formula	symmetry	case	method	remark	result	experiment
BeInAlSe4	I-4	-	r²SCAN	-	effective mass of electrons 0.21 mₑ	-
orthorhombic SiS2	-	-3% uniaxial strain along [100]	HSE06+D3	-	a 5.398 Å; length of lattice vector b 10.35 Å; unit-cell edge length c 5.533 Å; ρ 1.982 g cm⁻³; mean NN distance 2.125 Å; shortest Si nearest-neighbour distance 2.125 Å	SiS2 (Ibam): a = 5.564 Å (structure determination, on the paper's own axes); unstrained SiS2 (orthorhombic, Ibam): density = 2.02 g/cm³
NiGaO3	P63/mmc	-1% biaxial strain in the (11-20) plane	SevenNet-0 (machine-learned potential)	-	mean atomic volume 10.3 Å³ per atom	-
tetragonal zinc indium tin nitride (ZnIn2SnN4)	I-4	-	r²SCAN	-	heat of formation -0.08 eV/atom	-
triclinic Ag4Ge2S2Te3Se	P1	-	GGA-PBEsol	without LO-TO splitting	ω_max(Γ) 310 cm-1	-
LiCu3TiS4	P-43m	-	HSE	-	mean atomic volume 18.7 Å³ per atom	-
tetragonal ZrTiNi intermetallic	P4/nmm	on the lattice of ZrTiPd	PET-OMat-S (machine-learned potential)	doubtful: it relaxed to a cell whose proportions differ from the given one's by over 8%; without LO-TO splitting	ω_max(Γ) 234 cm-1	-
tetragonal cesium rubidium lithium telluride (CsRbLi2Te2)	P4mm	-	OFR2	-	mean atomic volume 32.5 Å³ per atom	-